Calculated properties

When Cu3Ba2LuO6 (space group P4/mmm, tetragonal) is calculated with r²SCAN, the cell volume per atom is 15 A^3/atom. When Cu3Ba2LuO6 (P4/mmm) is measured, the volume is 14.55 Å³/atom (diffraction).
We ran PBE on InAlN2 (space group P-6m2) and found that its calculated band gap is 0.7 eV. In experiments on Al0.5In0.5N (alloy, wurtzite, P63mc), the optical gap is 2.56 eV (film, sputtered on sapphire, degenerate n-type 10^20-10^21 cm-3, Burstein-Moss shifted).
When ZnCdO2 (space group P-4m2, tetragonal) is calculated with PBEsol, the ΔHf is -1.2 eV/atom.
When YScSi2O7 (space group C2, monoclinic) is calculated with PBEsol, the density is 3.759 g/cm³, the mean nearest-neighbor separation is 1.731 angstrom, the length of lattice vector a is 6.689 angstrom, the lattice parameter b is 8.676 angstrom, the cell length c is 4.695 angstrom and the lattice parameter β (conventional cell) is 101.6 °.